MACE-MPA-0 (machine-learned potential) gives rhombohedral Mg7S2Se3Te2 in R3m ((0001) in-plane biaxial strain of +2%) a cell volume per atom of 29 Å³/atom.
r2SCAN+D3(BJ) predicts that tetragonal CsRbCdZrO4 in I-4 has a cell volume per atom of 21 Å³/atom.
PET-MAD-S 1.6 (machine-learned potential) predicts that orthorhombic Sc4BS3 in Cmmm has a cell volume per atom of 17 Å³/atom.
WC predicts that rhombohedral Sr2ZrPbO6 in R3 has a cell volume per atom of 14 Å³/atom.
vdW-DF3-opt1 predicts that Sr2InO3F in P4/nmm has a cell volume per atom of 16 Å³/atom.
r2SCAN+rVV10 predicts that trigonal PtSnTe3S in P3m1 (-0.5% axial strain in the [11-20] direction) has a cell volume per atom of 26 Å³/atom.
PBEsol+D3(BJ) gives triclinic ordered SrAs0.25P2.75 in P1 (remark: doubtful: it relaxed to a cell whose proportions differ from the given one's by over 8%) a cell volume per atom of 21 Å³/atom.
SOGGA gives tetragonal Mg2CuAlSe4 in I-42m a cell volume per atom of 23 Å³/atom.
MS1 predicts that CuAu-ordered InCuS2 has a cell volume per atom of 21 Å³/atom. In experiments on InCuS2 (I-42d), the volume is 21.20 Å³/atom (diffraction).
AM05 gives rhombohedral ordered CdS0.5Te0.5 in R3m a cell volume per atom of 29 Å³/atom.
r2SCAN+SOC gives wolframite-type ScNbO4 in P2/c (+1% uniaxial strain along [001]) a cell volume per atom of 12 Å³/atom.
r2SCAN gives orthorhombic Hf3ScCo2 in Fmm2 a cell volume per atom of 18 Å³/atom.
MACE-MPA-0 (machine-learned potential) gives cubic CaSi2 in P4332 a cell volume per atom of 21 Å³/atom. When CaSi2 (P-3m1) is measured, the volume is 22.25 Å³/atom (diffraction).
PET-OMat-S (machine-learned potential) gives trigonal In4N3Sb in P3m1 a cell volume per atom of 20 Å³/atom.
MEAM (force field) predicts that monoclinic VNi in P21/m (+0.8% axial strain in the [010] direction) has a cell volume per atom of 12 Å³/atom.
r2SCAN predicts that rhombohedral MgCaO2 in R-3m ((0001) in-plane biaxial strain of -2.4%) has a cell volume per atom of 11 Å³/atom.